Computed values

We ran AMSET (on r2SCAN's bands) on CdSn₂O₅ (space group Cmcm) (wavelength: 355, thickness: 2000, diameter: 80, bias: 5, gap: HSE06, bands: semilocal, shift: 0.15) (remark: with an input set by hand) and found that its photodiode electron mobility μn is 219.9 cm²/Vs and its hole drift mobility in the photodiode is 12.3 cm²/Vs.
When K₃In₃Ge₁₂Si₈ (space group Pm3̄n) is calculated with DFT (r2SCAN), the calculated band gap is 0.9 eV.
We ran DFT (r2SCAN) on copper magnesium tin sulfide (space group I4̄2m) and found that its average volume per atom is 21 Å³/atom.
We ran Boltzmann equation in r2SCAN on MgZnO2 (space group Pmc21) (temperature: 300) and found that its Tr(κL)/3 (r2SCAN, T = 300 K) is 33.2 W/m-K, its 300 K lattice thermal conductivity (LTC) in the lowest-κ direction from r2SCAN Boltzmann transport calculations is 28.25 W/m-K, its max/min LTC anisotropy at 300 K (DFT-r2SCAN + BTE) is 1.37, its mean relative spectral width of the phonon modes at 300 K from Boltzmann transport theory at the r²SCAN level is 0.83 % and its relative coherence contribution to the lattice thermal conductivity at 300 K (BTE, r2SCAN) is 0.50 %.
We ran DFT (r2SCAN) on a (010)-oriented LiCuFeSnS₄ surface (space group Pc) and found that its surface energy is 0.4 J m-2.
When the (111) surface of Pb3Re3O11 (space group Pn-3) is calculated with DFT (r2SCAN), the work function is 5.4 eV.
We ran DFT (r2SCAN) on BeGaNS (space group P3m1) and found that its magnetic moment per atom is 0.0 μB per atom.
When YBiO₃ (space group R3c) is calculated with hybrid DFT (HSE06), the calculated minimum vertical gap between the valence and conduction bands is 4.52 eV. Measurements on YBiO3 (defective fluorite-type cubic, Fm-3m) find a smallest direct gap of 3.6 eV (film, spectroscopic ellipsometry and optical transmission).
We ran DFT (r2SCAN) on LiNi₁₂O₁₃ (space group R3̄) and found that its bulk elastic modulus is 208 GPa.
We ran DFT (r2SCAN) on a (211)-oriented LiSr₄B₃P₆ surface (space group Im3̄m) (remark: may be polar) and found that its surface energy is 0.8 J m-2.
We ran r2SCAN+U with the gap of HSE06, with independent particles on Mg₂CrTa₂O₈ (space group P1̄) and found that its film k at 193 nm is 0.21 and its refractive index n of the film at 193 nm is 2.46.
We ran DFT (r2SCAN) on Sr₃FeVReO₉ (space group P6₃mc) and found that its formation energy per atom is -2.6 eV atom⁻¹.
We ran hybrid DFT (HSE06) on Ga11Ti2V11O48 (space group P1) and found that its calculated band gap is 3.4 eV.
We ran r2SCAN+rVV10 on Cs₃In₆Sb₂As₄ (space group Immm) and found that its ρ_calc is 5.48 g/cm³, its energy relative to competing phases is 53 meV per atom, its cohesive energy per atom is 2.83 eV atom⁻¹ and its density of states at the Fermi energy is 0.16 per eV per atom.
When ScS₂ (space group C2/m) is calculated with hybrid DFT (HSE06), the calculated minimum vertical gap between the valence and conduction bands is 2.39 eV.
When Sc3As2S (space group Immm) is calculated with DFT (PBEsol), the magnetic moment per atom is 0.0 μB per atom.